DFT results

At the PBEsol level, InAl7N8 (space group P4/mmm) shows a hole mass (harmonic mean over directions) of 0.435 m_e.
According to PBE, Pb5SSeTe3 (space group #107) has a mean electron effective mass of 0.22 m_e.
According to PBE+D3(BJ), bismuth diselenide (space group #12) has a volume of 26.7 Å³/atom.
At the PBE level, Cr2AlNbSe6 (space group R3) (-0.75% biaxial strain in the (0001) plane) shows a net magnetic moment of 0.41 μB/atom.
According to PBEsol, fcc ruthenium has a bulk modulus of 345 GPa. When Ru (P63/mmc) is measured, the bulk modulus is 320.8 GPa (300 K).
At the PBEsol level, a sheet of ScSbI6 (remark: without LO-TO splitting) shows a highest zone-center phonon frequency of 232 cm-1.
According to PBE, bcc tantalum (+1.12% [110]/[001] shear strain) has a mean distance to the nearest neighbour of 2.859 Å, a shortest distance from Ta to its first shell of neighbours of 2.859 Å and a longest distance from Ta to its first shell of neighbours of 2.890 Å.
At the PBE level, HfNiGe2Si2 (space group #22) (at 3 GPa) shows a density of states within about 0.2 eV of the Fermi level of 0.558 states/eV per atom.
At the PBEsol level, SrHfZn2 (space group #123) (ε_[001] = -1%, uniaxial) shows a density of states within about 0.2 eV of the Fermi level of 0.626 states/eV per atom, an energy relative to the unstrained cell of 0.694 meV/atom and a uniaxial stress, positive in tension of -0.909 GPa.
According to BLYP, wolframite-type ScTaO4 (space group P2/c) has a formation energy of -3.52 eV/atom.
According to r2SCAN, silica (space group #20) ([001] axis strained by +3%, remaining dimensions unchanged) has a mean distance to the nearest neighbour of 1.610 Å, a shortest distance from O to its first shell of neighbours of 1.608 Å and a longest distance from O to its first shell of neighbours of 1.615 Å.
According to rVV10, PdTaNbSe6 (space group #8) (under biaxial strain of -1.5% in the (001) plane) has a density of states within about 0.2 eV of the Fermi level of 0.177 states/eV per atom, an energy relative to the unstrained cell of 3.378 meV/atom and a mean in-plane stress, positive in tension of -1.591 GPa.
At the PBEsol level, ferric oxide (space group #167) (under biaxial strain of -4.5% in the (0001) plane) shows a density of states within about 0.2 eV of the Fermi level of 0.718 states/eV per atom, a spin polarisation near the Fermi level of -96.70 %, a largest spin moment on one atom of 0.935 μB and a mean in-plane stress, positive in tension of -15.96 GPa. As measured, unstrained Fe2O3 (α, corundum, R-3c) has an ordered moment of 5 μB (for Fe).
At the PBE+D3(BJ) level, Ta3SeI7 (space group #186) (at 2 GPa) shows a lattice constant a of 7.443 Å, a lattice constant c of 13.03 Å, a density of 8.022 g/cm³ and a mean distance to the nearest neighbour of 2.719 Å.
At the PET-MAD-S 1.6 (machine-learned potential) level, lithium indium telluride (space group #140) (remark: without LO-TO splitting) shows a highest zone-center phonon frequency of 192 cm-1.
According to PBE+D3(BJ), Ti2Cl3I3 (space group #38) (ε_[100] = -1%, uniaxial) has a calculated band gap of 0.00 eV.
According to PET-OMAD-S (machine-learned potential), Ta2NbC3 (space group #139) (+1.5% [100]/[001] shear strain) has an energy relative to the unstrained cell of 0.829 meV/atom and a shear stress of 1.630 GPa.
At the vdW-DF-C09 level, tungsten sulfoselenide (space group #164) (ε_[1-100] = +1.2%, uniaxial) shows a calculated band gap of 0.72 eV. In the lab, WSeS (P3m1) shows an optical gap of 1.84 eV (film, 1 layer, photoluminescence band centre).
At the MACE-MPA-0 (machine-learned potential) level, TiCrC2 (space group #166) (ε_[11-20] = +2%, uniaxial) shows a volume of 9.0 Å³/atom.
At the PBEsol+U level, Cu3In2GaO6 (space group P-3m1) shows an elastic Debye temperature of 335.2 K.
According to rVV10, germanium selenide (space group #194) has a bulk modulus of 54 GPa. In the lab, GeSe (Pnma) shows a bulk modulus of 37.9 GPa.
At the PET-MAD-S 1.6+D3(BJ) (machine-learned potential) level, SiGeN2O (space group #9) (ε_[100] = -2%, uniaxial) shows a volume of 12.4 Å³/atom.
At the BLYP level, cubic barium zirconate (at 5 GPa) shows a Poisson's ratio (Hill average) of 0.255, a longitudinal speed of sound in a polycrystal of 6.897 km/s, a transverse speed of sound in a polycrystal of 3.954 km/s and an elastic Debye temperature of 529.4 K. Experimentally, BaZrO3 (Pm-3m) at ambient pressure has a Poisson's ratio of 0.237 (polycrystal, 96% dense, 298 K) and a Debye temperature of 544 K (from elastic constants, ultrasonic pulse echo).
At the HSE06 level, Mg5Cd3S8 (space group #35) shows a calculated band gap of 3.45 eV.
At the MACE-MPA-0+D3(BJ) (machine-learned potential) level, Sc2CdSnO6 (space group #187) shows a shear modulus (Hill average) of 28.08 GPa, a Young's modulus (Hill average) of 78.89 GPa, an elastic constant C11 of 216.3 GPa, an elastic constant C12 of 190.6 GPa, an elastic constant C13 of 91.04 GPa and an elastic constant C33 of 147.3 GPa.
According to PET-OMAD-S (machine-learned potential), MoPt2 (space group #71) (under biaxial strain of +2.4% in the (001) plane) has a volume of 15.4 Å³/atom. Experimentally, unstrained MoPt2 (Immm) has a volume of 15.06 Å³/atom (diffraction).
According to SevenNet-l3i5 (machine-learned potential), CuZnO2 (space group #115) has a lowest optical phonon at the zone centre (negative if imaginary) of 41.03 cm⁻¹.
At the PET-OMat-S (machine-learned potential) level, RuIrCo (space group #156) (ε_[11-20] = +2%, uniaxial) shows an energy relative to the unstrained cell of 6.563 meV/atom and a uniaxial stress, positive in tension of 7.760 GPa.
According to LDA, YPtMg (space group #189) has a density of states within about 0.2 eV of the Fermi level of 0.751 states/eV per atom.
According to PBEsol, ε-FeSi-type nickel monosilicide (under biaxial strain of +2.4% in the (001) plane) has a volume of 11.3 Å³/atom. Experimentally, unstrained NiSi (Pnma) has a volume of 12.15 Å³/atom (diffraction).
At the PET-OMAD-S (machine-learned potential) level, Ga2AlBAs4 (space group #156) (ε_[1-100] = -3%, uniaxial) shows a lowest optical phonon at the zone centre (negative if imaginary) of 45.88 cm⁻¹.
At the rVV10 level, bismuth antimonide (space group #160) (remark: without LO-TO splitting) shows a highest zone-center phonon frequency of 123 cm-1.